Within r2SCAN, PtTi9O20 (space group P21212) is found to have a formation energy from the elements of -3.0 eV atom⁻¹.
Li on Mg's site in BiMgO(PO4) (space group P21/c) was studied in the study of a defect (r²SCAN, against HSE06's band edges, with one trapped carrier's self-interaction removed), where its E_form (mid-gap Fermi level, growth conditions favoring the defect) equals 0.32 eV.
Within r²SCAN+U, Ni3Ge3V2O12 (space group C2/m) is found to have a volume of 10 Å^3/atom.
SbB3N3F3 (space group P2_1) was studied in HSE06, where its theoretical energy gap equals 4.3 eV.
CsPaS3 (space group Pm-3m) was studied in DD-r²SCANH with spin-orbit coupling, where its theoretical energy gap equals 2.0 eV.
Within r2SCAN, Ti3Hg2B4 (space group Immm) is found to have a volume of 12 Å^3/atom.
Within r2SCAN, Ru2Ta3O10 (space group P4_2/mnm) (remark: the magnetic order is undecided) is found to have a maximum local moment m_max of 0.31 μB, a μ0M of 0.07 T, a magnitude of the spin polarisation P at the Fermi energy of 100 % and an energy of the lowest non-ferromagnetic order relative to the ferromagnetic state of 2 meV per magnetic atom.
BeGa2SiN4 (space group Pc) was studied in r2SCAN, where its volume equals 10 Å^3/atom.
Within HSE06, SrCaMgGeSiO7 (space group P2_1) is found to have a theoretical Eg^dir of 6.08 eV.
Within r²SCAN+rVV10, Zn15Al (space group P-6m2) is found to have a formation energy from the elements of 0.0 eV atom⁻¹.
The (114) surface of PdAu6Cd (space group I4/mmm) (slab: large) was studied in r2SCAN, where its ΔE_H* (r2SCAN) equals -0.11 eV, its ΔE_O* (r2SCAN) equals 1.87 eV and its r²SCAN adsorption energy difference ΔE_H* − ΔE_O* equals -1.98 eV.
L10 FePt(201) surface was studied in r2SCAN, where its work function Φ equals 4.5 eV.
Within r²SCANh, GdAg7NbV7O8F32 (space group P1) (remark: the magnetic order is undecided) is found to have a net magnetic moment μ of 0.2 μB per atom.
Within r2SCAN, H_i in Fe9Sn5 (space group P-6m2) is found to have a net cell magnetic moment change ΔM for one added H atom of 0.22 μB and a loss of net moment upon insertion of a single hydrogen atom of -0.22 μB.
Hf2N2Te (space group P6_3/mmc) was studied in r2SCAN, where its volume equals 16 Å^3/atom.
La2Ir(0001) surface (space group R-3m) was studied in r2SCAN, where its work function Φ equals 2.6 eV.
CaMgGe (space group Pnma) was studied in r2SCAN, where its net magnetic moment μ equals 0.0 μB per atom.
Within r2SCAN, ZnTiV2O8(10-1) surface (space group C2/m) is found to have a surface energy σ of 0.5 J/m^2.
Within r²SCAN+U, without spin-orbit coupling, at 300 K, Mg35Mn4GeO40 (space group C2/m) is found to have an electron density-of-states effective mass of 9.00 mₑ and a valence-band DOS effective mass of 14.95 mₑ.
Within r2SCAN, VWAs4 (space group C2/m) is found to have a volume of 17 Å^3/atom.
Within HSE06, BaSiN2 (space group Cmce) is found to have a theoretical Eg^dir of 4.28 eV and a theoretical E_gap with SO coupling of 4.12 eV. Experimentally, it has a band gap of 4.1 eV (powder, diffuse reflectance) and an optical gap of 4.1 eV (roughly, at an unstated temperature).
Zr3Ga (space group Pmma) was studied in r2SCAN, where its volume equals 21 Å^3/atom.
CaSiF6 (space group Pn-3) was studied in r2SCAN, where its incompressibility equals 17 GPa.
Within r²SCAN+rVV10, La2Zn3Cl12 (space group C2/c) is found to have a theoretical density of 3.50 g/cm3, a decomposition energy (negative if stable) of 57 meV atom⁻¹ and a cohesive energy per atom of 3.77 eV atom⁻¹.
Be3In2Si6O18 (space group P6/mcc) was studied in HSE06, where its theoretical Eg^dir equals 5.90 eV.
HgRh2S4 (space group Fd-3m) was studied in evGW0 from r²SCAN, where its evGW0 direct band gap equals 1.46 eV.
SrAcAlTiO6 (space group F-43m) was studied in r2SCAN, where its volume equals 12 Å^3/atom.
The (001) surface of Nb2V2N5 (space group I41/a) was studied in r2SCAN, where its work function Φ equals 3.6 eV.
Within r²SCAN+D4, W2O3(BO3)2 (space group R32) is found to have a net magnetic moment μ of 0.0 μB per atom.
SrY3Sc4S8 (space group P2/m) was studied in r2SCAN, where its shear modulus equals 51 GPa and its Young's modulus equals 129 GPa.
Ti4WN5 (space group I4/m) was studied in r2SCAN, where its formation energy from the elements equals -1.5 eV atom⁻¹.
Within r²SCAN+rVV10, KBe6I13(02-21) surface (space group R-3) is found to have a surface energy σ of 0.2 J/m^2.